Calculated properties

W4V2CN5 in P3m1 by r2SCAN => calculated band gap 0.00 eV
barium zincate (BaZnO2) in P3_121, -2.4% uniaxial strain along [0001] by rigid-ion Morse (force field) => volume 16.9 Å³ per atom; vs measured: unstrained BaZnO2 (P3121): volume = 16.84 Å³/atom (diffraction)
As1 Ga6 P2 Sb3 in P3m1 by r2SCAN+rVV10 => formation energy -0.28 eV per atom
In1 N6 Sc2 Y3 in C2/m by r2SCAN+D3(BJ)-ATM => lowest optical phonon at the zone centre (negative if imaginary) 59.44 cm⁻¹
Ag2 Ba1 S2 Sn1 Te2 in C2 by r2SCAN+SOC => formation energy -0.77 eV per atom
Heusler MnIr2Ga by HSE06 => magnetic moment 1.08 μB per atom
In3Ga2P2Bi3 in C2 by PET-MAD-S 1.6 (machine-learned potential) => lowest optical phonon at the zone centre (negative if imaginary) 44.80 cm⁻¹
Al1 Sn1 Zr6 in P4/mmm by BEEF-vdW => density of states within about 0.2 eV of the Fermi level 0.925 states/eV per atom
As1 Cs1 Sr1 in P4/nmm by PBEsol (remark: doubtful: two programs disagree under PBEsol) => mean lattice thermal conductivity at 300 K 0.975 W/(m K), lattice thermal conductivity across the c axis at 300 K 1.170 W/(m K), lattice thermal conductivity along the c axis at 300 K 0.585 W/(m K), mean lattice thermal conductivity at 300 K with a single isotope of each element 0.976 W/(m K)
Fe2 Mg1 Y3 in P4/mmm by PET-OMat-S (machine-learned potential) => lowest optical phonon at the zone centre (negative if imaginary) 60.62 cm⁻¹
GdSiO in C2/m by HSE06 => formation energy -2.19 eV per atom
Ac1 Li1 Pb2 Se4 in I4/mmm by SevenNet-l3i5 (machine-learned potential) => bulk modulus 39 GPa
ordered Sc0.2In0.8N in I-4m2 by MACE-MPA-0 (machine-learned potential) (remark: without LO-TO splitting) => highest zone-center phonon 587 cm⁻¹
CsRb3HFBr2 in Pm by r2SCAN => density 3.495 g/cm³, mean distance to the nearest neighbour 3.099 Å, lattice constant a 7.901 Å, lattice constant b 4.521 Å, lattice constant c 8.015 Å, β of the conventional cell 109.2 °
ordered RhBiSe0.75S0.25 in R3 by PBEsol => volume 20.3 Å³ per atom
Cd1 Mg2 Te3 in Cc by PBEsol => highest zone-centre vibration of the computed cell 260.9 cm⁻¹
Al2 Co1 Cu1 in Imm2 by MACE-MPA-0 (machine-learned potential) (remark: doubtful: it relaxed to a cell whose proportions differ from the given one's by over 8%) => bulk modulus 154 GPa
C3 Ge1 Si4 in P-43m, -1.5% biaxial strain in the (001) plane by r2SCAN => calculated band gap 0.00 eV
Bi1 I3 Mn3 in Pm by PBEsol (remark: not the ground state) => mean distance from the Mn site to its 4 nearest neighbours 2.730 Å
Cd5 S3 Se2 Te1 Zn1 in Cm by LDA (remark: doubtful: it includes the strain energy of another functional's geometry) => energy of mixing from Cd5ZnS4Se2 and Cd5ZnTe4Se2 in the Cm structure 22.15 meV/atom
Er1 Pd1 Sb1 in F-43m by PBEsol => lattice constant a 6.512 Å, density 9.512 g/cm³, mean distance to the nearest neighbour 2.820 Å; vs measured: a = 6.472 Å (single crystal, single-crystal X-ray diffraction)
Be2HgZnS4 in P3m1 by PBEsol => elastic constant C13 48.98 GPa, elastic constant C33 190.4 GPa, elastic constant C44 28.42 GPa, Poisson's ratio (Hill average) 0.306, longitudinal speed of sound in a polycrystal 5.088 km/s, transverse speed of sound in a polycrystal 2.692 km/s
Cs2Pb2BrCl5 in Cm by r2SCAN => static dielectric constant 18.4
Co4 Nb1 Ta4 W2 Zr1 in Amm2, +1.5% biaxial strain in the (001) plane, other dimensions held by mBEEF => density of states within about 0.4 eV of the Fermi level 0.933 states/eV per atom